{"compound": "Ca2CrWO6", "space_group": "P-1", "method": "r2SCAN+U", "theoretical least direct gap [eV]": 0.91, "theoretical band gap with spin-orbit coupling [eV]": 0.92}
{"compound": "LaCo2Cu", "space_group": "R-3m", "method": "r2SCAN meta-GGA", "absorption of a small sphere in water (400 to 700 nm) [μm²/μm³]": 17, "absorption of a small sphere in water (700 to 1350 nm) [μm²/μm³]": 4.6}
{"compound": "BaCu2P2Se6", "space_group": "P-1", "method": "r2SCAN meta-GGA", "r2SCAN gap without the coupling [eV]": 1.35}
{"compound": "Pt2SnBi3", "space_group": "Pm", "method": "r2SCAN+rVV10", "states at the Fermi level [per eV per atom]": 0.28}
{"compound": "Mg3Pt12Ga", "space_group": "P4/mmm", "method": "r2SCAN meta-GGA", "colour CIELAB (L*)": 84, "colour CIELAB (a*)": -4, "colour CIELAB (b*)": 0.00, "colour CIELAB (C*)": 4}
{"compound": "NaCoGaF6", "space_group": "P-31c", "method": "r2SCAN+U", "site moments (Co) [μB]": 2.65}
{"compound": "RhIrIn2", "space_group": "P4/mmm", "method": "r2SCAN meta-GGA", "mean interband ε2 from 800 to 2500 nm": 24}
{"compound": "TlAuH2Cl8", "space_group": "P-1", "method": "r2SCAN+rVV10", "elastic constant (C24) [GPa]": -1.1, "elastic constant (C25) [GPa]": -0.4, "elastic constant (C26) [GPa]": 0.0, "elastic constant (C34) [GPa]": -0.5, "elastic constant (C35) [GPa]": -2.4, "elastic constant (C36) [GPa]": -2.0}
{"compound": "ScMo", "space_group": "Imma", "method": "r2SCAN meta-GGA", "formation energy [eV per atom]": 0.07}
{"compound": "Pd6Ge2Si", "space_group": "P-62m", "method": "r2SCAN meta-GGA", "reflectance (450 nm) [%]": 55, "reflectance (550 nm) [%]": 55, "reflectance (633 nm) [%]": 51, "reflectance (650 nm) [%]": 50}
{"compound": "PtBi4", "space_group": "C2/c", "method": "r2SCAN+rVV10", "permittivity at 633 nm (ε1)": -0.93, "permittivity at 633 nm (ε2)": 25}
{"compound": "Cr2Pd9Au", "space_group": "P4/mmm", "method": "r2SCAN meta-GGA", "volume [Å³ per atom]": 15.0}
{"compound": "SrMo2O2(P2O7)2", "space_group": "P2_1/c", "method": "r2SCAN+U", "elastic constant (C11) [GPa]": 137, "elastic constant (C12) [GPa]": 68.4, "elastic constant (C13) [GPa]": 53.2, "elastic constant (C22) [GPa]": 145, "elastic constant (C23) [GPa]": 52.0, "elastic constant (C33) [GPa]": 115}
{"compound": "Ba2AuAs", "space_group": "R3m", "method": "r2SCAN+rVV10", "gap slope with pressure [meV/GPa]": -8.7, "theoretical gap slope with log volume [eV]": 0.24, "theoretical least direct gap slope with log volume [eV]": -0.19, "hydrostatic bulk modulus [GPa]": 27.7}
{"compound": "Ba2LaSnS5", "space_group": "Cmc2_1", "method": "r2SCAN+rVV10", "electrons per atom (filled shells, Ba 5p)": 6.0, "band centre from the Fermi level (filled shells, Ba 5p) [eV]": -13.76, "electrons per atom (filled shells, La 5d)": 1.8, "electrons per atom (filled shells, La 4f)": 0.2, "band centre from the Fermi level (filled shells, La 4f) [eV]": -2.73, "electrons per atom (filled shells, Sn 5s)": 1.5}
{"compound": "Ti2GaN", "space_group": "R-3m", "method": "r2SCAN meta-GGA", "volume [Å³ per atom]": 12.9}
{"compound": "Zr3Cu3O", "space_group": "Fd-3m", "method": "r2SCAN meta-GGA", "mean Bader charge (Zr) [e]": 1.29, "mean Bader charge (Cu) [e]": -0.78, "mean Bader charge (O) [e]": -1.52}
{"compound": "C10H8I3N2Sb", "space_group": "P-1", "lab value": "volume = 15.10 Å³/atom (100 K, diffraction)", "method": "r2SCAN+rVV10", "volume [Å³ per atom]": 15.0}
{"compound": "PdAuTeO6", "space_group": "C2/c", "method": "r2SCAN meta-GGA", "mean Bader charge (Pd) [e]": 1.50, "mean Bader charge (Au) [e]": 1.16, "mean Bader charge (Te) [e]": 3.30, "mean Bader charge (O) [e]": -0.99}
{"compound": "Ti2MnFe3", "space_group": "P6_3/mmc", "method": "r2SCAN meta-GGA", "reflectance (450 nm) [%]": 54, "reflectance (550 nm) [%]": 60, "reflectance (633 nm) [%]": 62, "reflectance (650 nm) [%]": 62}
{"compound": "PbCd2F8", "space_group": "I-42m", "method": "r2SCAN meta-GGA", "energy above hull [meV/atom]": 19, "cohesive energy [eV/atom]": 3.38, "density [g/cm³]": 6.39, "formation energy with spin-orbit coupling [eV/atom]": -2.263}
{"compound": "C30H20Cd3N14S12", "space_group": "P-1", "method": "r2SCAN+rVV10 shifted to the HSE06 gap", "refractive index at 589 nm (at 33° from c)": 1.82, "refractive index at 589 nm (at 37° from b)": 2.03, "refractive index at 589 nm (at 13° from a)": 2.10}
{"compound": "Hf2VAl3", "space_group": "P6_3/mmc", "method": "r2SCAN meta-GGA", "states at the Fermi level [per eV per atom]": 0.25}
{"compound": "Sr3Si2As4", "space_group": "C2/c", "method": "r2SCAN+rVV10", "elastic constant (C46) [GPa]": -2.5}
{"compound": "Ni4Ge3Si", "space_group": "P2_1/m", "method": "r2SCAN meta-GGA", "states at the Fermi level [per eV per atom]": 0.27}
{"compound": "Ca2MgAg3", "space_group": "P-3m1", "method": "r2SCAN meta-GGA", "formation energy [eV per atom]": -0.23}
{"compound": "Cs2Ni3S4", "space_group": "Fmmm", "method": "r2SCAN meta-GGA", "bulk modulus [GPa]": 25}
{"compound": "Y2Ni3PtP4", "space_group": "P-4m2", "method": "r2SCAN meta-GGA", "states at the Fermi level per eV per atom of its element (Y 4d)": 0.31, "states at the Fermi level per eV per atom of its element (Ni 3d)": 0.43, "states at the Fermi level per eV per atom of its element (Pt 5d)": 0.34, "states at the Fermi level per eV per atom of its element (P 3p)": 0.23}
{"compound": "La3Ni2Ge7", "space_group": "Cmmm", "method": "r2SCAN meta-GGA", "mean Bader charge (La) [e]": 1.46, "mean Bader charge (Ni) [e]": -0.42, "mean Bader charge (Ge) [e]": -0.50}
{"compound": "RhAuGa4", "space_group": "Imma", "method": "r2SCAN meta-GGA", "colour CIELAB (L*)": 81, "colour CIELAB (a*)": 9, "colour CIELAB (b*)": 10, "colour CIELAB (C*)": 13}
{"compound": "Rb2U2VS6", "space_group": "C2/m", "method": "r2SCAN+rVV10", "theoretical band gap [eV]": 0.00}
{"compound": "Cu2AsS3", "space_group": "Cmc21", "method": "r2SCAN meta-GGA", "interband ε2 (0.5 eV)": 7.9, "interband ε2 (0.75 eV)": 8.0, "interband ε2 (1 eV)": 8.4, "interband ε2 (1.25 eV)": 5.6, "interband ε2 (1.5 eV)": 4.6, "interband ε2 (2 eV)": 1.2}